First-principles data

Ba<sub>3</sub>P<sub>2</sub>TeZn in #123 by DFT (PBEsol) (remark: doubtful: it includes the strain energy of another functional's geometry) → ΔH<sub>f</sub> -1.03 eV per atom
ordered ZnSn<sub>0.5</sub>Ge<sub>0.5</sub>N<sub>2</sub> in #7, P = 7.5 GPa by r²SCAN+D3(BJ) → calculated E<sub>g</sub> (direct) 1.485 eV
rock-salt chromium nitride by r2SCAN meta-GGA (remark: not the ground state) → density of states N(E) averaged over approximately E<sub>F</sub> ± 0.2 eV 0.295 states/eV per atom, average Fermi velocity 2.772 10⁵ m/s, DOS spin polarization near E<sub>F</sub> 72.92 %, highest spin moment of any atom 2.875 μB [lab value: ordered moment = 2.4 μB (for Cr, in the orthorhombic phase below the Néel point, by neutron diffraction)]
orthorhombic MgSiN2 in Pna21, +2% biaxial strain in the (010) plane by MACE-MPA-0 (machine-learned potential) → V/N 11.1 Å^3/atom
BInSi in #194 by DFT (PBEsol) → calculated band-gap energy 0.00 eV
HfSe<sub>4</sub>V in #7 by r2SCAN meta-GGA (remark: doubtful: it includes the strain energy of another functional's geometry) → ΔH<sub>f</sub> -0.99 eV per atom
In<sub>2</sub>O<sub>9</sub>V<sub>4</sub> in #12 by PBE+U → net spin moment 0.27 μB per atom
NbSn3Te8 in P-6m2 by DFT-LDA → density of states N(E) averaged over approximately E<sub>F</sub> ± 0.4 eV 0.637 states/eV per atom
Cd<sub>2</sub>SSe<sub>2</sub>Zn in #8 by Stillinger-Weber (force field) → V/N 25.0 Å^3/atom
ordered Sc<sub>0.5</sub>In<sub>0.5</sub>N in #166 by revPBE → arithmetic mean of the Voigt and Reuss shear moduli 99.16 GPa, Young's modulus (Voigt–Reuss–Hill average) 249.0 GPa, elastic modulus C<sub>11</sub> 342.2 GPa, elastic modulus C<sub>12</sub> 96.82 GPa, elastic modulus C<sub>13</sub> 79.91 GPa
iridium (Ir) in #229 by MEAM (force field) (remark: doubtful: the cell is unstable against strain in DFT) → arithmetic mean of the Voigt and Reuss shear moduli 140.8 GPa, Young's modulus (Voigt–Reuss–Hill average) 358.0 GPa [lab value: Ir (Fm-3m): Young's modulus = 510 GPa (in tension); Ir (fcc, Fm-3m): shear modulus = 209 GPa]
MoW<sub>5</sub> in #65, -2% strain applied along the [100] axis by DFT (PBEsol) (remark: doubtful: the k-mesh, or the interpolation on it, may be too coarse) → density of states N(E) averaged over approximately E<sub>F</sub> ± 0.2 eV 0.508 states/eV per atom